Simulation summary

Calculations on NaRbTe in P-62m, no. 189 with N12 yield an atomic volume of 40.2 Å^3/atom.
Calculations on Ta$_3$Au in Cmmm, no. 65 with r2SCAN yield an atomic volume of 17.7 Å^3/atom. In experiments on Ta3Au (Pm-3n), the volume is 17.78 Å³/atom (diffraction).